DFT results

At the HSE06 hybrid DFT level, Zn2TaN3 (Cmc21) shows a volume of 13.9 Å³ per atom.
According to r2SCAN+rVV10, ZnBe2Se3 (Cmc21) has a volume of 18.7 Å³ per atom.
According to r2SCAN meta-GGA, Ti₃PdC₂ (P6₃/mmc) has a volume of 12.2 Å³ per atom.
According to r2SCAN+U, ZnCr₃(SO₄)₆ (R3) has a volume of 12.5 Å³ per atom.
At the r2SCAN meta-GGA level, LaPtAu₂ (C2/c) shows a volume of 21.6 Å³ per atom.
According to r2SCAN0, LaYO₂(O₂) (Cm) has a volume of 14.0 Å³ per atom.
According to r2SCAN+rVV10, InAl₇Sb₈ (F4̄3m) has a volume of 29.8 Å³ per atom.
At the HSE06 hybrid DFT level, CaAl₂O₄ (P6₃22) shows a volume of 13.3 Å³ per atom. Measurements on CaAl2O4 (P21/c) find a volume of 12.73 Å³/atom (diffraction).
According to r2SCAN+rVV10, Sb₂Se (P3̄m1) has a volume of 29.1 Å³ per atom.
At the r2SCAN meta-GGA level, ZrNb₂C₂ (Immm) shows a volume of 14.2 Å³ per atom.
At the r2SCAN+U level, BaV₃O₈ (P2₁/m) shows a volume of 13.5 Å³ per atom.
According to r2SCAN+rVV10, BaSn₃O₄ (P6̄2c) has a volume of 19.0 Å³ per atom.
According to r2SCAN meta-GGA, ThGe₂ (Cmmm) has a volume of 23.5 Å³ per atom.
At the r2SCAN meta-GGA level, HfIrCu (Pnma) shows a volume of 16.1 Å³ per atom.
According to r2SCAN meta-GGA, Mo5As4 (I4/m) has a volume of 16.9 Å³ per atom.
At the r2SCAN meta-GGA level, Ba3CrSe5 (P63/mcm) shows a volume of 28.1 Å³ per atom.
At the r2SCAN meta-GGA level, Co₃Ni₅ (Cmmm) shows a volume of 10.6 Å³ per atom.
At the r2SCAN meta-GGA level, Y₂Rh₂Sn (C2/c) shows a volume of 21.3 Å³ per atom.
At the r2SCAN+U level, Cu₂MgO₄ (I4₁/amd) (spin-paired calculation) shows a volume of 11.2 Å³ per atom.
At the r2SCAN meta-GGA level, Pr₂SbO₂ (I4/mmm) shows a volume of 22.4 Å³ per atom.
At the r2SCAN meta-GGA level, DyZrSn (P4/nmm) shows a volume of 26.1 Å³ per atom.
At the r2SCAN meta-GGA level, Th₃Si₂ (P4/mbm) shows a volume of 25.7 Å³ per atom. When it is measured, the volume is 25.50 Å³/atom (diffraction).
According to r2SCAN meta-GGA, Ca₂Si₃O₈ (C2/m) has a volume of 10.4 Å³ per atom.
According to r2SCAN+U, Zn2Al3CrO8 (R-3m) has a volume of 9.7 Å³ per atom.
According to r2SCAN meta-GGA, CaCu₂In (Fm3̄m) has a volume of 18.3 Å³ per atom.
At the optB86b-vdW level, MgSn(CO3)2 (R-3) shows a volume of 11.5 Å³ per atom.
At the r2SCAN meta-GGA level, YPt2Ge (Pnma) shows a volume of 18.2 Å³ per atom.
At the r2SCANh level, ZnGaAsS (R3m) shows a volume of 21.2 Å³ per atom.
At the r2SCANh level, PbTeO3 (P41) shows a volume of 17.2 Å³ per atom. Experimentally, PbTeO3 (C2/c) has a volume of 17.46 Å³/atom (295 K, diffraction).
At the HSE06 hybrid DFT level, BaMg₂S₃ (Immm) shows a volume of 23.0 Å³ per atom.
According to r2SCAN meta-GGA, V₇Co₆ (R3̄m) has a volume of 11.7 Å³ per atom.
At the r2SCAN meta-GGA level, Sc3MoN4 (P-1) shows a volume of 10.9 Å³ per atom.